First-principles data

compound	space group	case	method	remark	result	experiment
monoclinic CrP<sub>4</sub>	C2/c	-	revTPSS	-	magnetic moment 0.00 μ_B/atom	-
cubic ZnCr<sub>2</sub>Se<sub>4</sub>	Fd-3m	-	BLYP	-	volume per atom 22.5 Å³/atom	-
orthorhombic Mg<sub>10</sub>Si<sub>3</sub>O<sub>14</sub>(OH)<sub>4</sub>	Pnn2	-	PBE0	-	bulk modulus 151 GPa	Mg10Si3O14(OH)4 (superhydrous phase B, Pnnm): bulk modulus = 132 GPa (300 K)
CsCl-type CsBr	Pm-3m	-	HSE06+D3	-	C33 32.7 GPa; C44 10.1 GPa; C66 10.1 GPa	C44 = 7.5 GPa (CsCl structure, single crystal, 298 K, adiabatic, ultrasonic)
β-UO3	P21	-	r2SCAN0	-	volume per atom 15.2 Å³/atom	UO3 (Pm-3m): volume = 17.82 Å³/atom (diffraction)
jeppeite (K<sub>2</sub>Ti<sub>6</sub>O<sub>13</sub>)	-	-	BLYP	-	lattice parameter along the a axis 15.981 Å; lattice constant b 3.826 Å; unit-cell parameter c 9.348 Å; angle between the a and c axes 100.56 degrees	-
monoclinic K<sub>2</sub>CuGa<sub>3</sub>Se<sub>6</sub>	C2/c	at the r2SCAN+rVV10 geometry	HISS	-	calculated E<sub>g</sub> 2.85 eV	-
RbSc(SeO3)2	P63mc	-	r2SCAN	-	energy of cohesion 4.58 eV/atom	-
Co3S4	Fd-3m	-	BEEF-vdW, with its ensemble's spread	-	formation enthalpy -0.39 eV/atom	formation enthalpy = -358.99 kJ/mol, or -0.53152 eV/atom (298 K)
Ni3Sn-type LaAl<sub>3</sub>	-	-	revTPSS	-	lattice parameter along the a axis 6.627 Å; unit-cell parameter c 4.591 Å	a = 6.662, c = 4.609 Å (hexagonal, Mg3Cd type)
Heusler Cu<sub>2</sub>MnIn	-	-	PBE0	-	lattice parameter along the a axis 6.262 Å	a = 6.187 Å (Cu2MnAl type)
rhombohedral BiSbTeSe<sub>2</sub>	R3m	-	RPBE	it relaxed far from the starting structure	formation enthalpy -0.27 eV/atom	-
hexagonal Fe<sub>2</sub>(SeO<sub>3</sub>)<sub>3</sub>	P6<sub>3</sub>/m	-	HSEsol	-	calculated E<sub>g</sub> 3.65 eV	-
monoclinic ZnWO<sub>4</sub>	-	-	r2SCAN, harmonic	-	highest Γ-point phonon frequency including LO-TO splitting 901 cm^-1	-
cubic Cs<sub>2</sub>AgBiCl<sub>6</sub>	-	-	optB86b-vdW	-	volume per atom 31.0 Å³/atom	volume = 31.43 Å³/atom (293 K, diffraction)
FeGe(OH)6	P1	-	r2SCAN+D3	D3 may have made this false	G<sub>iso</sub> 53.1 GPa; effective isotropic Young modulus Y 133 GPa; isotropic Poisson's ratio 0.251	-